Computed values

compound & symmetry & system & method & remark & result & observed \\
\hline
K$_{2}$MnCrF$_{7}$ & #74 & - & PBE+U & - & computed gap between filled and empty bands at the mesh's k-points, which can be wider than the band gap (0 if under 0.1 eV) 2.75 eV & - \\
PbGe$_{5}$Si$_{10}$ & #1 & - & PET-MAD-S 1.6 (machine-learned potential) & - & formation energy 0.08 eV/atom & - \\
NbTi2MoN4 & P4/mmm & - & DFT-PBEsol & - & formation energy -1.36 eV/atom & - \\
HfSi3C4 & P3m1 & - & SevenNet-0 (machine-learned potential) & without LO-TO splitting & highest zone-center phonon 847 cm-1 & - \\
Ca2SrTi3O9 & Amm2 & - & SevenNet-0 (machine-learned potential) & - & volume 12.0 Å³/atom & - \\
B$_{2}$AsSb & #115 & - & DFT-PBEsol & - & computed smallest direct gap 0.810 eV & - \\
IrVO$_{3}$ & #161 & - & DFT-PBE & not the ground state; doubtful: the gap is so narrow that the bands may be inverted & electron effective mass 2.13 m_e & - \\
V2Se5 & P2/m & at 3 GPa & DFT (LDA) & - & computed band gap 0.00 eV & - \\
ordered Sn$_{0.75}$Si$_{0.25}$ & #156 & -1.5% uniaxial strain along [0001] & DFT-PBEsol & - & lattice constant a 4.421 Å; lattice constant c 7.194 Å; density 5.238 g/cm³; mean distance to the nearest neighbour 2.650 Å; shortest distance from Si to its first shell of neighbours 2.589 Å; longest distance from Si to its first shell of neighbours 2.663 Å & - \\
bct tin & #139 & - & DFT (r2SCAN) & - & elastic Debye temperature 149.6 K & Sn (phase not stated): Debye temperature = 200 K (low-temperature limit) \\
RuNi & #166 & - & DFT-PBEsol & - & density of states within about 0.2 eV of the Fermi level 1.265 states/eV per atom; mean Fermi velocity 3.816 10⁵ m/s & - \\
Al$_{5}$PAs$_{2}$Sb$_{2}$ & #8 & - & DFT-PBE & - & bulk modulus 61 GPa & - \\
InGa2N3 & Cm & - & GFN1-xTB (tight binding) & - & volume 14.3 Å³/atom & - \\
BaSrHfTiO$_{6}$ & #25 & -4.5% biaxial strain in the (001) plane, other dimensions held & DFT (LDA) & - & computed smallest direct gap 2.757 eV & - \\
fcc copper & - & - & revPBE & - & density of states within about 0.2 eV of the Fermi level 0.310 states/eV per atom; mean Fermi velocity 10.81 10⁵ m/s; shear modulus (Hill average) 46.39 GPa; Young's modulus (Hill average) 123.9 GPa; elastic constant C11 157.7 GPa; elastic constant C12 109.7 GPa & shear modulus = 46 GPa (99.90% pure), Young's modulus = 125 GPa (fcc), C11 = 170 GPa (fcc), C12 = 121.4 GPa (single crystal, 300 K) \\
InPGe & P63/mmc & - & DFT-PBEsol & - & formation energy 0.28 eV/atom & - \\